| Compound | Symmetry | Case | experiment | Theory | Remark | Result |
|---|---|---|---|---|---|---|
| Sr2OsRuFe2Si4 | C222 | - | - | MACE-MPA-0 (machine-learned potential) | not the ground state | K0 75 GPa |
| Ba2SrSiCl2 | Immm, #71 | - | - | r2SCAN | - | volume 34.6 Å^3/atom |
| Hf-Rh-Pd-Zn compound HfRhPdZn | I-4m2, #119 | - | - | PBEsol | - | ΔEf -0.75 eV atom⁻¹ |
| ZrMoSi (zirconium molybdenum silicide) | Pnma, #62 | - | - | PET-OMAD-S (machine-learned potential) | - | K0 170 GPa |
| In2Al2P3As | P-4m2, #115 | +3% uniaxial strain along [110] | - | PBEsol | - | volume 23.6 Å^3/atom |
| Nb-Ni-Cu compound NbNiCu2 | Pmmn, #59 | - | - | N12 | - | volume 12.8 Å^3/atom |
| Sc3VP4 | P3m1 | - | - | PBEsol | without LO-TO splitting | ω_max(Γ) 376 cm^-1 |
| Ga4AlAs4N | P1, #1 | - | - | PET-OMat-S+D3(BJ) (machine-learned potential) | - | arithmetic mean of the Voigt and Reuss shear moduli 48.17 GPa; VRH Young's modulus 120.5 GPa; highest Γ-point phonon frequency of the simulation cell 616.7 cm^-1; ΔE_mix vs. I-4 Ga4AlN5 and I-4 Ga4AlAs5 70.35 meV atom⁻¹; Poisson's ratio νH in the Hill approximation 0.251; empirical Vickers hardness estimate 7.273 GPa |
| In2NAs | P3m1, #156 | -3% biaxial strain in the (10-10) plane | - | r2SCAN | - | unit cell dimension c 6.366 Å; theoretical density 6.337 g cm⁻³; mean nearest-neighbour distance 2.269 Å; shortest center-to-vertex distance in the In coordination polyhedron 2.145 Å; first-shell In bond distance (max.) 2.359 Å; strain perpendicular to the (10-10) plane 3.250 % |
| Y3Ru2Cd | P4/mmm | - | - | HSE06 | - | electronic DOS in a window of about ±0.2 eV centered on the Fermi energy 0.591 states/eV per atom |
| RbInF2Cl2 | P4/mmm | - | - | RS-DDH | - | theoretical Eg^dir 6.915 eV; median photon energy of the optical transitions 14.01 eV |
| Rh-Pt compound Rh3Pt | I4/mmm, #139 | - | - | PBEsol | - | electronic DOS in a window of about ±0.2 eV centered on the Fermi energy 1.449 states/eV per atom; average Fermi velocity 4.290 10⁵ m/s; direction-averaged Drude plasma frequency 8.961 eV; Drude ħω_p (ab-plane component) 9.137 eV; unscreened plasma frequency along c 8.598 eV; orientation-averaged ρλ product 3.527 10⁻¹⁶ Ω m² |
| Pt-Cu-Ga compound Pt2CuGa | P4/mmm, #123 | - | - | PBEsol | - | volume 13.8 Å^3/atom |
| Mg-Sr-Al compound MgSr2Al7 | P-4m2, #115 | on the lattice of MgLa2Al7 | - | PBEsol | - | electron-phonon resistivity at 300 K 18.2 micro-ohm cm |
| ScTaO4 (scandium tantalate) | Cmmm, #65 | - | - | MACE-MPA-0 (machine-learned potential) | - | ΔEf -3.33 eV atom⁻¹ |
| ZrTi3Ag2Cu2 | I4mm | - | - | r2SCAN | - | theoretical density 7.352 g cm⁻³; mean nearest-neighbour distance 2.706 Å; cell parameter a 4.554 Å; unit cell dimension c 12.58 Å; average distance between Ti and its 14 nearest neighbours 2.965 Å; average distance between Zr and its 14 nearest neighbours 3.010 Å |
| NiAs-type magnesium selenide | P63/mmc, #194 | - | - | PBEsol | - | volume 20.2 Å^3/atom |
| PbGe2SSeTe | I4mm | - | - | PBEsol | - | volume 24.9 Å^3/atom |
| CdZnTe2 | Pmm2 | +2% biaxial strain in the (001) plane, other dimensions held | - | RS-DDH | - | theoretical Eg^dir 1.542 eV |
| CuSnF6 (copper tin fluoride) | P-1, #2 | -3% uniaxial strain along [010] | - | r2SCAN | - | net magnetization 0.12 μB per atom |
| TlInSeCl6 | I-4 | -0.8% uniaxial strain along [001] | - | HSE06 | - | theoretical energy band gap 2.89 eV |
| Sr4Mg2Sb3As | Cm, #8 | - | - | mBEEF | - | volume 33.2 Å^3/atom |
| W3MoS3Se5 | P3m1, #156 | - | - | HSE06+D3(BJ) | - | theoretical Eg^dir 1.520 eV |
| TaPd2 | Immm | +3.6% biaxial strain in the (001) plane | unstrained TaPd2 (Immm): volume = 15.36 Å³/atom (diffraction) | HSE06 | - | volume 16.2 Å^3/atom |